With B3LYP, we obtain for LaCuOTe (lanthanum copper oxytelluride) (P4/nmm, No. 129) a V/N of 21.7 Å³ per atom.
Calculations on SrMn2As2 (P-3m1, No. 164) with PBE+D3 yield a V/N of 21.4 Å³ per atom.
With DFT (r2SCAN), we obtain for Pb3Bi(PO4)3 (Cc) a V/N of 14.9 Å³ per atom.
With HSEsol, we obtain for orthorhombic lanthanum scandate (Pnma, No. 62) a V/N of 12.9 Å³ per atom. Experimentally, it has a volume of 13.31 Å³/atom (diffraction).
With PET-OMATPES (a learned potential that was trained on r2SCAN), at its own relaxed structure and not DFT's, we obtain for Ru3Sn7 (Im-3m, No. 229) a V/N of 20.8 Å³ per atom. Experimentally, it has a volume of 20.46 Å³/atom (293 K, diffraction).
Calculations on D019 Mg3Cd with revTPSS yield a V/N of 21.3 Å³ per atom.
With DFT (PBE), we obtain for Pb2V2O5(SeO3)2 (P-1) a V/N of 14.9 Å³ per atom. Measurements on it find a volume of 14.04 Å³/atom (293 K, diffraction).
With RPBE, we obtain for PtPb (P63/mmc, No. 194) a V/N of 23.8 Å³ per atom. In the lab, it shows a volume of 21.49 Å³/atom (diffraction).
Calculations on tetragonal calcium tungsten oxide with DFT (LDA) yield a V/N of 12.2 Å³ per atom. Measurements on it find a volume of 13.04 Å³/atom (298 K, diffraction).
With MACE-MPA-0 (a learned potential that was trained on PBE), at its own relaxed structure and not DFT's, we obtain for LuAg2 (I4/mmm, No. 139) a V/N of 20.5 Å³ per atom.
Calculations on Ni3Ti-type TiPd3 with RPBE yield a V/N of 15.5 Å³ per atom. As measured, TiPd3 (Pm-3m) has a volume of 13.94 Å³/atom (diffraction).
Calculations on zinc-blende HgSe (F-43m) with r2SCAN+D4 yield a V/N of 29.2 Å³ per atom. When it is measured, the volume is 28.15 Å³/atom (diffraction).